DFT results

1. triclinic Ca2YFe3Sn2O12 [P1, #1]: r²SCAN+U ΔE_f -2.44 eV atom⁻¹
2. monoclinic C19H14Cl2O3 [P21, #4]: r²SCAN+rVV10 ΔE_f -0.16 eV atom⁻¹
3. monoclinic Ti4Ni2In5 [P2/m, #10]: r2SCAN meta-GGA ΔE_f -0.32 eV atom⁻¹
4. hexagonal SrPd3Ga2 [P6/mmm, #191]: r2SCAN meta-GGA ΔE_f -0.81 eV atom⁻¹
5. Ti4CuAu [P4/mmm]: r2SCAN meta-GGA ΔE_f -0.24 eV atom⁻¹
6. monoclinic KCdFeCl5 [C2/c, #15]: r²SCAN+U+rVV10 ΔE_f -1.50 eV atom⁻¹
7. monoclinic La4BiSb2Te [P2/m, #10]: r²SCAN+rVV10 ΔE_f -1.58 eV atom⁻¹
8. orthorhombic Cs2CdI3Br [Immm, #71]: r²SCAN+rVV10 ΔE_f -1.41 eV atom⁻¹
9. monoclinic Ba6As2PN [P21/c, #14]: r²SCAN+rVV10 ΔE_f -1.13 eV atom⁻¹
10. monoclinic Cs2Li2CeS4 [C2/m, #12]: r²SCAN+rVV10 ΔE_f -1.75 eV atom⁻¹
11. orthorhombic Ba4PtZn3 [Pmm2, #25]: r2SCAN meta-GGA ΔE_f -0.37 eV atom⁻¹
12. Sr3CaTi4O12 [C2]: r2SCAN meta-GGA ΔE_f -3.44 eV atom⁻¹
13. monoclinic NaTl2In3Cl6 [C2/m, #12]: r²SCAN+rVV10 ΔE_f -1.21 eV atom⁻¹
14. tetragonal BaPd4In2 [I4/mcm, #140]: r2SCAN meta-GGA ΔE_f -0.65 eV atom⁻¹
15. tetragonal GdCu2ScO2Se2 [P4mm, #99]: r2SCAN meta-GGA ΔE_f -2.07 eV atom⁻¹
16. hexagonal Mg2Zn3Sn [P63/mmc, #194]: r2SCAN meta-GGA ΔE_f -0.07 eV atom⁻¹
17. tetragonal Cu2InF8 [I422, #97]: r2SCAN meta-GGA ΔE_f -2.03 eV atom⁻¹
18. orthorhombic TiVCo [Cmcm, #63]: r2SCAN meta-GGA ΔE_f -0.23 eV atom⁻¹
19. triclinic C28H20N2O4 [P-1, #2]: r²SCAN+rVV10 ΔE_f -0.09 eV atom⁻¹
20. monoclinic NiRh4Ir [C2/c, #15]: r2SCAN meta-GGA ΔE_f 0.03 eV atom⁻¹
21. TlCuO [I-4m2]: r2SCAN meta-GGA ΔE_f -0.58 eV atom⁻¹
22. tetragonal Zn(BH4)2 [I4122, #98]: r2SCAN meta-GGA ΔE_f -0.06 eV atom⁻¹
23. monoclinic Na2TmSbSe4 [P2/m, #10]: r²SCAN+rVV10 ΔE_f -1.36 eV atom⁻¹
24. hexagonal Ta4Rh3Pd9 [P-6m2, #187]: r2SCAN meta-GGA ΔE_f -0.51 eV atom⁻¹
25. cubic Cs2CaPuBr6 [Fm-3m, #225]: r²SCAN+U ΔE_f -2.10 eV atom⁻¹
26. MnNi7As2 [I4/mmm]: r2SCAN meta-GGA ΔE_f -0.18 eV atom⁻¹
27. hexagonal UGa2 [P6/mmm, #191]: r2SCAN meta-GGA ΔE_f -0.39 eV atom⁻¹ [experiment: formation enthalpy = -121 kJ/mol (give or take 0.062, at 298 K, by liquid gallium solution calorimetry)]
28. Ni2Ga2Sn [P-3m1]: r2SCAN meta-GGA ΔE_f -0.24 eV atom⁻¹
29. monoclinic Mg2Pt2Zn3 [C2/m, #12]: r2SCAN meta-GGA ΔE_f -0.57 eV atom⁻¹
30. rhombohedral Tl3U3VS8 [R-3m, #166]: r²SCAN+rVV10 ΔE_f -1.32 eV atom⁻¹
31. trigonal Rh2Pd [P-3m1, #164]: r2SCAN meta-GGA ΔE_f 0.06 eV atom⁻¹
32. orthorhombic CaPd5Si3 [Pnma, #62]: r2SCAN meta-GGA ΔE_f -0.78 eV atom⁻¹